DFT results

PET-OMat-S (machine-learned potential) gives MnCuF4 (Cmmm) (remark: without LO-TO splitting) a highest Γ-point phonon frequency of 403 cm-1.

PET-OMAD-S (machine-learned potential) predicts that trigonal Ga$_{3}$AlN$_{4}$ (P3m1) (-1.5% uniaxial strain along [11-20]) (remark: without LO-TO splitting) has a highest Γ-point phonon frequency of 751 cm-1.

DFT-PBEsol gives scheelite SrWO4 (I41/a) (remark: without LO-TO splitting) a highest Γ-point phonon frequency of 912 cm-1. When SrWO4 (I41/a) is measured, the highest zone-centre phonon is 921 cm⁻¹ (room-temperature Raman scattering).

DFT-PBEsol gives monoclinic Al$_{3}$GaAs$_{4}$ (Cm) (remark: without LO-TO splitting) a highest Γ-point phonon frequency of 359 cm-1.

PBE+D3(BJ) predicts that WMoSSe3 (Cm) (+5.4% shear strain between [010] and [100]) (remark: without LO-TO splitting) has a highest Γ-point phonon frequency of 399 cm-1.

MACE-MPA-0 (machine-learned potential) gives tetragonal TiPbNa$_{2}$O$_{4}$ (I$\bar{4}$m2) (remark: without LO-TO splitting) a highest Γ-point phonon frequency of 555 cm-1.

PET-MAD-S 1.6 (machine-learned potential) predicts that KSc2AgTe4 (P2/m) (remark: without LO-TO splitting) has a highest Γ-point phonon frequency of 264 cm-1.

CHGNet 0.3.0 (machine-learned potential) gives a sheet of WSe2 (remark: without LO-TO splitting) a highest Γ-point phonon frequency of 271 cm-1.

DFT-PBEsol predicts that WC-type molybdenum mononitride (P$\bar{6}$m2) (+3% biaxial strain in the (0001) plane, other dimensions held) (remark: without LO-TO splitting) has a highest Γ-point phonon frequency of 451 cm-1.

DFT-PBEsol gives tetragonal AlTlSb$_{2}$ (P$\bar{4}$m2) (+3% shear strain between [100] and [001]) (remark: without LO-TO splitting) a highest Γ-point phonon frequency of 291 cm-1.

PET-OMat-S (machine-learned potential) gives cubic CoVSi (F$\bar{4}$3m) (remark: without LO-TO splitting) a highest Γ-point phonon frequency of 356 cm-1.

DFT-PBE gives hcp Ru (P63/mmc) (remark: without LO-TO splitting) a highest Γ-point phonon frequency of 254 cm-1.